Calculated properties

1. KV4O10 (space group Cmcm, orthorhombic): r2SCAN E_f -2.55 eV atom⁻¹
2. ScTi5N4 (space group C2/m): r2SCAN E_f -1.64 eV atom⁻¹
3. Mn0.75Rh0.25Sn2 (space group I4/mcm, tetragonal), configurationally random alloy: r2SCAN E_f -0.07 eV atom⁻¹
4. CdSn0.1Si0.9As2 (space group I-42d, tetragonal), configurationally random alloy: r2SCAN+rVV10 E_f -0.18 eV atom⁻¹
5. Ta2V0.5Co0.5O6 (space group P42/mnm, tetragonal), configurationally random alloy: r2SCAN+U E_f -2.92 eV atom⁻¹
6. Ag2MgGeS4 (space group Pmn21, orthorhombic): r2SCAN E_f -0.65 eV atom⁻¹
7. RuSi0.109Ge0.891 (space group P213), random alloy: r2SCAN E_f -0.30 eV atom⁻¹
8. Ta3Mo3N4 (space group P4mm, tetragonal): r2SCAN E_f -0.86 eV atom⁻¹
9. Ti0.95Zr0.05O2 (space group Pbca, orthorhombic), configurationally random alloy: r2SCAN E_f -3.33 eV atom⁻¹
10. Ni2FeO4 (space group Fd-3m): r2SCAN E_f -1.36 eV atom⁻¹
11. CdTe0.114S0.886 (space group F-43m), random alloy: r2SCAN+rVV10 E_f -0.74 eV atom⁻¹
12. Ca0.246Mg0.754O (space group Fm-3m, cubic), configurationally random alloy: r2SCAN E_f -2.94 eV atom⁻¹
13. rock-salt SnSe (space group Fm-3m): r2SCAN+rVV10 E_f -0.44 eV atom⁻¹ [experiment: SnSe (Pnma): formation enthalpy -88.6 kJ/mol]
14. GdTi0.75Al0.25O3 (space group Pnma), random alloy: r2SCAN+U E_f -3.57 eV atom⁻¹
15. TiMo2AlC2 MAX phase: r2SCAN E_f -0.52 eV atom⁻¹
16. Zr5Si0.75Ga2.25 (space group P63/mcm, hexagonal), configurationally random alloy: r2SCAN E_f -0.66 eV atom⁻¹
17. GaPoBr (space group P21/c): r2SCAN+rVV10 E_f -0.56 eV atom⁻¹
18. Pb0.489Sr0.511Se (space group Fm-3m, cubic), configurationally random alloy: r2SCAN+rVV10 E_f -1.54 eV atom⁻¹
19. Bi2Ge3Te6 (space group R3m, rhombohedral): r2SCAN+rVV10 E_f -0.11 eV atom⁻¹ [experiment: Bi2Ge3Te6 (R-3m): formation enthalpy -266.9 kJ/mol (powder, 298 K, EMF of concentration cells)]
20. Mg0.75Cu0.25O (space group Fm-3m), random alloy: r2SCAN E_f -2.36 eV atom⁻¹
21. Al0.733Mn0.267As (space group F-43m, cubic), configurationally random alloy: r2SCAN E_f -0.47 eV atom⁻¹
22. Be0.25Zn0.75SiN2 (space group Pna21, orthorhombic), configurationally random alloy: r2SCAN E_f -1.04 eV atom⁻¹
23. Co3In2O8 (space group C2/m, monoclinic): r2SCAN E_f -1.47 eV atom⁻¹
24. LuNi0.5Rh0.5O3 (space group Pnma, orthorhombic), configurationally random alloy: r2SCAN+U E_f -2.50 eV atom⁻¹
25. ZnSnAsP (space group I-42d, tetragonal), configurationally random alloy: r2SCAN+rVV10 E_f -0.25 eV atom⁻¹
26. Zn0.857Sn0.143Se (space group F-43m, cubic), configurationally random alloy: r2SCAN (remark: The cell didn't keep the structure that is given, since its atoms moved up to 1.5 Å from their sites, so its values are those of a distorted form) E_f -0.72 eV atom⁻¹
27. GaN0.969P0.031 (space group F-43m, cubic), configurationally random alloy: r2SCAN E_f -0.61 eV atom⁻¹
28. V0.25Mn0.75B2 (space group P6/mmm, hexagonal), configurationally random alloy: r2SCAN E_f -0.42 eV atom⁻¹
29. AgCuInGaSe4 (space group I-4, tetragonal): r2SCAN+rVV10 E_f -0.53 eV atom⁻¹
30. KTl2NbO4 (space group Pmn21, orthorhombic): r2SCAN+rVV10 E_f -1.93 eV atom⁻¹
31. Gd7O12 (space group R-3, rhombohedral): r2SCAN E_f -3.34 eV atom⁻¹
32. CdSSe (Se fraction 0.5) (space group P63mc, hexagonal), configurationally random alloy: r2SCAN+rVV10 E_f -0.75 eV atom⁻¹